Calculations on a neutral Be-on-Mg antisite in MgBe2As2 [P-3m1] (45-atom cell) with DFT-LDA yield a computed largest energy gap near the Fermi level of 0.292 eV and a computed occupied-unoccupied gap of 0.292 eV.
Experiment gives Si3N4 (P31c) an optical gap of 5.6 eV (powder, diffuse reflectance edge). Calculations on alpha-Si3N4 with HSE06@PBE yield a computed largest energy gap near the Fermi level of 6.132 eV and a computed occupied-unoccupied gap of 6.132 eV.
Calculations on the In_Zn defect in ZnHgSeTe [No. 160] (1 in every 7 substituted) with HSE (remark: doubtful) yield a computed largest energy gap near the Fermi level of 0.499 eV and a net magnetic moment of the simulation cell (spin only) of 1 μB.
Experimentally, Al2GaN3 (alloy, P63mc) has a band gap of 4.87 eV (film, optical transmittance and reflectance). With revPBE, we obtain for the C_N defect (next to 4 Al) in Al2GaN3 [No. 156] (1 in every 12 substituted) (remark: doubtful: the moment doesn't fit the electron count, so bands are partly filled on this k-mesh) a computed largest energy gap near the Fermi level of 2.311 eV and a computed occupied-unoccupied gap of 0.000 eV.
In the lab, undoped Ta2O5 (phase not stated) shows a band gap of 3.9 eV. With PBE0@PBE, we obtain for the Mo_Ta defect in Ta2O5 [No. 65] (1 in every 8 substituted) (remark: doubtful) a computed largest energy gap near the Fermi level of 2.338 eV.
Experiment gives undoped NbLiO3 (R3c) an optical gap of 3.7 eV (298 K). With HSE, we obtain for the Ti_Nb defect in ferroelectric NbLiO3 (1 in every 8 substituted) a computed largest energy gap near the Fermi level of 4.216 eV, a computed occupied-unoccupied gap of 0.000 eV, a net magnetic moment of the simulation cell (spin only) of 1 μB and a max. atomic spin moment ms of 0.237 μB.
Calculations on the neutral V_Se defect (site 1 of 3) in SnPb4Se5 [No. 12] (cell size N_atoms = 30) with HSEsol yield a computed largest energy gap near the Fermi level of 0.211 eV and a computed occupied-unoccupied gap of 0.211 eV.
Calculations on the neutral Cd_Zn defect (site 1 of 3) in Zn3Cd2MgO6 [No. 8] (cell size N_atoms = 36) with HSE03 yield a computed largest energy gap near the Fermi level of 1.748 eV and a computed occupied-unoccupied gap of 1.748 eV.
Calculations on the Cd_Al defect (site 2 of 2) in Al2Ga3InN6 [No. 156] (1 in every 6 substituted) with GGA-PBE (remark: doubtful: the moment doesn't fit the electron count, so bands are partly filled on this k-mesh) yield a computed largest energy gap near the Fermi level of 1.430 eV and a computed occupied-unoccupied gap of 0.000 eV.
Calculations on the neutral V_Se defect (site 3 of 5) in Cd4MgSe5 [No. 8] (cell size N_atoms = 30) with HSE06@PBE yield a computed largest energy gap near the Fermi level of 1.672 eV and a computed occupied-unoccupied gap of 1.672 eV.
When undoped Al2Se3 (Cc) is measured, the band gap is 3.1 eV. Calculations on the neutral He_i defect in Al2Se3 [No. 9] (cell size N_atoms = 30) with DFT-LDA yield a computed largest energy gap near the Fermi level of 1.758 eV and a computed occupied-unoccupied gap of 1.758 eV.
Calculations on the neutral V_Cd defect (site 2 of 2) in HgCd2Se3 [No. 156] (cell size N_atoms = 24) with PBE+D3(BJ) yield a computed largest energy gap near the Fermi level of 0.447 eV and a computed occupied-unoccupied gap of 0.000 eV.
Measurements on undoped BiCuSeO (P4/nmm) find a band gap of 0.82 eV (powder, infrared diffuse reflectance). With PBE+D3(BJ), we obtain for P substituting for O in BiCuSeO [P4/nmm] (1 in 8) a computed largest energy gap near the Fermi level of 0.254 eV and a computed occupied-unoccupied gap of 0.000 eV.
With r²SCAN, we obtain for MgCd2ZnS4 [P3m1] a computed largest energy gap near the Fermi level of 2.211 eV and a computed occupied-unoccupied gap of 2.211 eV.
Calculations on the neutral V_N defect (next to 1 In and 5 Sc) in In2Sc3N5 [No. 12] (cell size N_atoms = 30) with GGA-PBE yield a computed largest energy gap near the Fermi level of 0.788 eV and a computed occupied-unoccupied gap of 0.000 eV.
In the lab, undoped Ga2CdS4 (I-4) shows a band gap of 3.44 eV. Calculations on the Si_Ga defect (site 2 of 2) in defect chalcopyrite Ga2CdS4 (25% Si-doped) with mBJ yield a computed largest energy gap near the Fermi level of 2.854 eV and a computed occupied-unoccupied gap of 0.000 eV.